Calculated properties

formula, symmetry, case, method, remark, result, experiment
AuPd, I4_1/amd, -, WC, "doubtful: the average over energy may be far from the value at the Fermi level itself, and can even change the other way", average DOS within approximately ±0.2 eV of the Fermi level 0.783 states/eV per atom, -
Tl2Zn, I4/mcm, using the ZnIn2 cell parameters, r²SCAN, -, average DOS within approximately ±0.2 eV of the Fermi level 0.361 states/eV per atom, -
AgInSe2, R-3m, +0.75% uniaxial strain along [1-100], r²SCAN, -, average DOS within approximately ±0.2 eV of the Fermi level 0.213 states/eV per atom; mean magnitude of the group velocity on the Fermi surface 3.466 10⁵ m/s; strain energy Es 0.297 meV per atom; uniaxial stress σ (positive in tension) 0.585 GPa, -
BaGeMn, P4/nmm, "(100) biaxial strain, ε∥ = -3%, ε⊥ = 0", GGA-PBEsol, -, average DOS within approximately ±0.2 eV of the Fermi level 0.895 states/eV per atom; spin polarization around the Fermi energy -36.62 %; maximum spin magnetic moment on a single atom 2.320 μ_B; strain energy Es 9.919 meV per atom; direction-averaged in-plane stress σip (positive for tension) -1.950 GPa, "unstrained BaGeMn (P4/nmm): ordered moment = 3.7 μB (powder, for Mn, neutron diffraction)"
AgAuPd2Sn, P3m1, using the Pd2AuInSn cell parameters, GGA-PBEsol, -, average DOS within approximately ±0.2 eV of the Fermi level 0.453 states/eV per atom; free-carrier plasma energy averaged over all directions 6.055 eV; basal-plane Drude plasma energy ħω_p 6.466 eV; c-axis unscreened plasma energy 5.136 eV; direction-averaged ρλ 11.14 10⁻¹⁶ Ω m²; basal-plane ρλ 10.08 10⁻¹⁶ Ω m², -
Co2Si2Ta, I4/mmm, -, vdW-DF3-opt2, -, average DOS within approximately ±0.2 eV of the Fermi level 0.498 states/eV per atom, -
Ag2Hf, P4/nmm, 5 GPa, r²SCAN, -, average DOS within approximately ±0.2 eV of the Fermi level 0.332 states/eV per atom, -
GaIr3Ti2, P4/mmm, -, r²SCAN, -, average DOS within approximately ±0.2 eV of the Fermi level 0.999 states/eV per atom, -
Al2In2LaY, P-3m1, using the LaYZn2In2 cell parameters, mBEEF, -, average DOS within approximately ±0.2 eV of the Fermi level 0.464 states/eV per atom, -
Cu4W, I4/mmm, -, HSE06, -, average DOS within approximately ±0.2 eV of the Fermi level 0.334 states/eV per atom, -
Ba, Im-3m, -, HSE06, -, average DOS within approximately ±0.2 eV of the Fermi level 0.984 states/eV per atom; mean magnitude of the group velocity on the Fermi surface 4.757 10⁵ m/s, -
Sc2ZnZr, P4mm, -, HSE06, -, average DOS within approximately ±0.2 eV of the Fermi level 0.719 states/eV per atom; mean magnitude of the group velocity on the Fermi surface 2.473 10⁵ m/s, -
Heusler TiPd2Sn, Fm-3m, -, r²SCAN, -, average DOS within approximately ±0.2 eV of the Fermi level 0.579 states/eV per atom; mean magnitude of the group velocity on the Fermi surface 3.711 10⁵ m/s; free-carrier plasma energy averaged over all directions 3.785 eV; direction-averaged ρλ 14.02 10⁻¹⁶ Ω m², -
AuCuTe2, P3m1, -, revTPSS, -, average DOS within approximately ±0.2 eV of the Fermi level 0.652 states/eV per atom; mean magnitude of the group velocity on the Fermi surface 5.737 10⁵ m/s, -
CuGeZr2, P4/mmm, -, LDA, -, average DOS within approximately ±0.2 eV of the Fermi level 0.713 states/eV per atom; mean magnitude of the group velocity on the Fermi surface 3.399 10⁵ m/s, -
WRu4Al3, I4/mmm, -, rev-vdW-DF2, -, average DOS within approximately ±0.2 eV of the Fermi level 0.333 states/eV per atom, -